DFT results

Bi1 Li1 Re1 Sb1 [I4/mmm] by MACE-MPA-0 (machine-learned potential) (remark: without LO-TO splitting) -> highest zone-center phonon 283 cm-1
Zn2AsBr [P2] by PET-MAD-S 1.6+D3(BJ) (machine-learned potential) (remark: without LO-TO splitting) -> highest zone-center phonon 309 cm-1
Al3 Au1 La1 [I4mm], under 6 GPa by MACE-MPA-0 (machine-learned potential) (remark: without LO-TO splitting) -> highest zone-center phonon 372 cm-1
NiCuAl2 [P4/mmm] by MACE-MPA-0 (machine-learned potential) (remark: without LO-TO splitting) -> highest zone-center phonon 328 cm-1
Ca1 Cl4 Mg1 [P4/mmm] by DFT-PBE (remark: without LO-TO splitting) -> highest zone-center phonon 257 cm-1
Cd4CuGaO6 [P2/m] by SevenNet-l3i5 (machine-learned potential) (remark: without LO-TO splitting) -> highest zone-center phonon 540 cm-1
ordered HgS0.5Se0.5 [P-4m2] by DFT (LDA) (remark: without LO-TO splitting) -> highest zone-center phonon 238 cm-1
Ag6 Co5 Ir1 [P3m1] by PET-OMat-S (machine-learned potential) (remark: without LO-TO splitting) -> highest zone-center phonon 263 cm-1
Al5P3As2 [R3m] by SevenNet-l3i5 (machine-learned potential) (remark: without LO-TO splitting) -> highest zone-center phonon 425 cm-1
Li2MnN2 [P-3m1], +0.75% uniaxial strain along [1-100] by DFT-PBEsol (remark: without LO-TO splitting) -> highest zone-center phonon 671 cm-1
RbBr [Pm-3m], -1% biaxial strain in the (001) plane by DFT (LDA) (remark: without LO-TO splitting) -> highest zone-center phonon 93 cm-1 [observed: RbBr (Fm-3m): highest zone-centre phonon 88 cm⁻¹ (film, far-infrared transmission)]
Al1 O6 Sc1 Y2 [I4/m] by MACE-MPA-0 (machine-learned potential) (remark: without LO-TO splitting) -> highest zone-center phonon 753 cm-1
titanium(IV) oxide (anatase) by DFT-PBE (remark: without LO-TO splitting) -> highest zone-center phonon 601 cm-1 [observed: highest zone-centre phonon 639 cm⁻¹ (anatase, powder, Raman)]
rutile tin(IV) oxide [P4_2/mnm] by SevenNet-l3i5 (machine-learned potential) (remark: without LO-TO splitting) -> highest zone-center phonon 724 cm-1 [observed: highest zone-centre phonon 776 cm⁻¹ (rutile, single crystal, B2g, Raman)]
Mo1 Se4 Ti1 [Imma] by PET-MAD-S 1.6 (machine-learned potential) (remark: without LO-TO splitting) -> highest zone-center phonon 307 cm-1
ordered GaTe0.5Se0.5 [R3m] by SevenNet-0+D3(BJ) (machine-learned potential) (remark: without LO-TO splitting) -> highest zone-center phonon 271 cm-1
Co1 Fe2 Pd1 [Pmmm] by PET-OMat-S (machine-learned potential) (remark: without LO-TO splitting) -> highest zone-center phonon 232 cm-1
alpha-quartz SiO2 [P3121], +2% biaxial strain in the (0001) plane, other dimensions held by PET-OMat-S+D3(BJ) (machine-learned potential) (remark: without LO-TO splitting) -> highest zone-center phonon 1130 cm-1 [observed: unstrained SiO2 (P3221): highest zone-centre phonon 1157 cm⁻¹ (1.5 K, infrared reflectivity fit)]
zinc blende aluminum monophosphide [F-43m] by PBE+D3(BJ) (remark: without LO-TO splitting) -> highest zone-center phonon 445 cm-1 [observed: zone-centre TO phonon 439 cm⁻¹ (sphalerite, 298 K)]
B2 In1 N3 [Cmc2_1] by SevenNet-l3i5 (machine-learned potential) (remark: without LO-TO splitting) -> highest zone-center phonon 1000 cm-1
Ge5 Si1 [Imm2], (001)-plane biaxial strain: -0.75% by Tersoff (force field) (remark: without LO-TO splitting) -> highest zone-center phonon 430 cm-1
ordered ZnS0.5Se0.5 [P3m1], uniaxially strained by +1.5% along [11-20], zero transverse strain by PET-OMat-S (machine-learned potential) (remark: without LO-TO splitting) -> highest zone-center phonon 279 cm-1
ordered PbHf0.5Ti0.5O3 [Pmm2] by DFT-PBE (remark: without LO-TO splitting) -> highest zone-center phonon 702 cm-1
C2 Ge3 Pb5 [I-4m2] by PET-OMAD-S (machine-learned potential) (remark: without LO-TO splitting) -> highest zone-center phonon 425 cm-1